First-principles data

Within MACE-MPA-0 (machine-learned potential), BGaInP3 (space group P3m1) is found to have a volume of 19.4 Å³ per atom. Hf2S2Se4Zr (space group C2/m) ((001) plane strained biaxially by -3%) was studied in rVV10, where its volume equals 24.0 Å³ per atom. AsCa2LiNaP (space group Pm) was studied in r2SCAN, where its volume equals 25.1 Å³ per atom. Within r2SCAN+SOC, BaSrTiSe4 (space group P21/m) is found to have a volume of 30.7 Å³ per atom. Mo2W (space group P-1) ((010) plane strained biaxially by -3%) was studied in EAM (force field), where its volume equals 15.3 Å³ per atom. Within r2SCAN, Ag3EuGa (space group I4mm) is found to have a volume of 21.6 Å³ per atom. 2H-WS2 (space group P63/mmc) (at 3 GPa) was studied in r2SCAN+D3(BJ), where its volume equals 17.1 Å³ per atom. Measurements on WS2 (P63/mmc) at ambient pressure find a volume of 17.68 Å³/atom (diffraction). Within PBEsol, ZrCuSiP (space group P4/nmm) is found to have a volume of 14.8 Å³ per atom. HfMoN (space group P4/nmm) was studied in r2SCAN, where its volume equals 13.1 Å³ per atom. Cu3Ni (space group Pm-3m) was studied in SevenNet-0 (machine-learned potential), where its volume equals 11.6 Å³ per atom. Within PBEsol, CaGePtSi2 (space group I4mm) is found to have a volume of 18.1 Å³ per atom. Ag2O4SiZn (space group Pc) (uniaxially strained by +1% along [001]) was studied in HSE12, where its volume equals 13.1 Å³ per atom. Experimentally, unstrained Ag2O4SiZn (Pc) has a volume of 12.98 Å³/atom (diffraction). Al2Cd3GaSb3Te3 (space group Cm) was studied in PET-MAD-S 1.6 (machine-learned potential), where its volume equals 32.1 Å³ per atom. Within optB86b-vdW, HfS6Sn2 (space group R-3) (P = 0.5 GPa) is found to have a volume of 22.6 Å³ per atom. RbMgSb (space group P4/nmm) was studied in PET-OMAD-S (machine-learned potential), where its volume equals 33.0 Å³ per atom. CuC2NH2Br (space group P-1) ((010) plane strained biaxially by -1.2%) was studied in rev-vdW-DF2, where its volume equals 13.6 Å³ per atom. Experiment gives unstrained CuC2NH2Br (P-1) a volume of 13.89 Å³/atom (120 K, diffraction).